Simulation summary

| Crystal | Symmetry | Case | experiment | Functional | Remark | Result |
|---|---|---|---|---|---|---|
| Sc<sub>2</sub>InAlO<sub>6</sub> | #146 | - | - | GGA-PBEsol | - | static dielectric constant 16 |
| scandium tantalate | #115 | on the lattice of LuTaO4 | - | DFT-LDA | - | theoretical band gap 2.4 eV |
| Cs2LiVS4 | Fddd | +2.4% uniaxial strain along [010] | - | DFT-LDA | - | harmonic average of the effective mass of holes over crystal directions 1.918 m_e; elastic strain energy 0.887 meV/atom; stress along the uniaxial loading direction (positive for tension) 0.435 GPa |
| WC-type molybdenum phosphide | - | -1.6% biaxial strain in the (0001) plane | unstrained MoP (P-6m2): volume 14.35 Å³/atom (diffraction) | WC | - | volume 14 Å³/atom |
| HfSTe | - | 2D form, +1% biaxial strain in its plane | - | GGA-PBEsol | - | density of states within about 0.2 eV of the Fermi energy 0.152 states/eV per atom |
| CuScSSe | #25 | - | - | PET-MAD-S 1.6 (machine-learned potential) | without LO-TO splitting | highest phonon wavenumber at q = 0 (without LO–TO splitting) 349 cm⁻¹ |
| Mg<sub>2</sub>Be<sub>2</sub>TeSe<sub>3</sub> | #160 | - | - | PBE0 | - | theoretical band gap 2.5 eV |
| beta-tridymite silica | - | -1.2% biaxial strain in the (0001) plane | unstrained SiO2 (P42/mnm): optical gap 8.75 eV (single crystal, 290 K, optical absorption threshold) | PBE0@PBE | - | theoretical min. direct gap 7.898 eV |
| TiSiC<sub>2</sub> | #156 | - | - | PET-OMat-S+D3(BJ) (machine-learned potential) | - | arithmetic mean of the Voigt and Reuss shear moduli 76.57 GPa; E<sub>Hill</sub> 201.7 GPa; C<sub>11</sub> 335.8 GPa; C<sub>12</sub> 115.0 GPa; C<sub>13</sub> 102.4 GPa; C<sub>33</sub> 341.8 GPa |
| AgCuAl2 | P2/m | - | - | GGA-PBE | - | lowest zone-center optical phonon frequency (negative if imaginary) 96.45 cm⁻¹ |
| Pt<sub>2</sub>Fe<sub>3</sub> | #139 | - | - | GGA-PBE | - | magnetization M 1.8 μB per atom |
| InAgSe | #47 | at 15 GPa | - | GGA-PBEsol | - | volume 22 Å³/atom |
| Sr<sub>6</sub>Ru<sub>2</sub>ZnO<sub>12</sub> | #12 | +2.25% biaxial strain in the (001) plane | - | PET-OMat-S (machine-learned potential) | - | volume 15 Å³/atom |
| KLaHf<sub>2</sub>O<sub>6</sub> | #121 | +1.5% uniaxial strain along [001] | - | GGA-PBEsol | - | volume 14 Å³/atom |
| Sn<sub>4</sub>Ge<sub>3</sub>C<sub>3</sub> | #44 | - | - | GGA-PBE | - | formation energy 0.6 eV/atom |
| ordered Hg<sub>0.25</sub>Zn<sub>0.75</sub>S | #156 | - | - | r²SCAN | - | theoretical min. direct gap 1.281 eV |